DFT results

cubic perovskite strontium ferrate(IV) (#221), (001)-plane biaxial strain: +2% by WC -> magnetic moment per atom 0.70 Bohr magnetons per atom [observed: unstrained SrFeO3 (Pm-3m): saturation moment per atom = 0.7 μB (in a saturating field, 4 K, pulsed-field magnetization along [111])]
pyrite-type GeN$_2$, under uniaxial strain of -3% in the [111] direction by mBJ -> directional harmonic mean hole mass ⟨1/m$_h$*⟩⁻¹ 0.563 m₀, median optical transition energy 10.10 eV
NaSrHfNbO6 (F-43m) by PBE0@PBE -> calculated band gap 5.11 eV
Ta$_3$Si$_5$C$_8$ (#156) by PBEsol -> cell length a 3.167 angstrom, cell parameter along the c axis 21.61 angstrom, crystallographic density D$_x$ 6.896 g/cc, mean nearest-neighbour (NN) spacing 1.935 angstrom
RbBr3 (R-3m) by TM -> calculated band gap 2.26 eV
MgPb$_3$S$_2$Se$_2$ (#166) by PBEsol -> heat of formation -0.72 eV per atom
Li7Au2 (P-31m) by PBEsol -> N(E) within ~0.2 eV of E$_F$ 0.336 states/eV per atom
C10H24N2NiO6 (C2), at 4 GPa by rVV10 -> max. atomic spin moment m$_s$ 1.586 Bohr magnetons